Computed values

formula	space group	system	method	remark	result	experiment
CaGeTe$_{2}$	Pm, #6	-	MACE-MPA-0 (machine-learned potential)	-	bulk modulus 32 GPa	-
RaSrBr4	R-3m	+2% biaxial strain in the (0001) plane	DFT-r2SCAN	-	volume 38.1 Å³ per atom	-
Nb$_{4}$Ta$_{3}$	I4/mmm, #139	-	DFT-HSE06	-	lowest optical phonon at the zone centre (negative if imaginary) 35.13 cm⁻¹	-
AlCu$_{2}$Pt	F$\bar{4}$3m, #216	-	DFT-r2SCAN	-	density of states within about 0.2 eV of the Fermi level 0.305 states/eV per atom; mean Fermi velocity 10.54 10⁵ m/s	-
GaHfV	P4/nmm, #129	-	PBEsol+DMFT	-	largest lasting moment of a d shell in the paramagnet 0.358 μB; largest instantaneous moment of a d shell 1.931 μB; mass enhancement of the quasiparticles 1.248	-
Ti4ZnInN2	P-6m2	-1% uniaxial strain along [1-100]	DFT-HSE06	-	computed band gap 0.00 eV	-
Ba$_{2}$O$_{4}$Sn	Pbam, #55	-	DFT-r2SCAN	-	mean electron effective mass 0.40 electron masses	-
BeO	P4$_{2}$/mnm, #136	at 10 GPa	WC	-	volume 7.0 Å³ per atom	BeO (P42/mnm) at ambient pressure: volume 6.97 Å³/atom (diffraction)
InLaSi$_{2}$	P$\bar{3}$m1, #164	under biaxial strain of -3% in the (11$\bar{2}$0) plane	PET-OMAD-S (machine-learned potential)	without LO-TO splitting	highest zone-center phonon frequency 326 cm⁻¹	-
ordered Cd$_{0.4}$Zn$_{0.6}$S$_{0.2}$Se$_{0.8}$	R3m, #160	-	DFT-PBEsol	-	elastic Debye temperature 238.0 K	-
OZn	F$\bar{4}$3m, #216	+4.5% strain applied along the [001] axis	Tersoff (force field)	-	energy relative to the unstrained cell 9.659 meV/atom; uniaxial stress, positive in tension 5.795 GPa	-
tetragonal AgInS$_{2}$	-	+4.5% [100]/[001] shear strain	CHGNet 0.3.0 (machine-learned potential)	-	lowest optical phonon at the zone centre (negative if imaginary) 24.59 cm⁻¹	-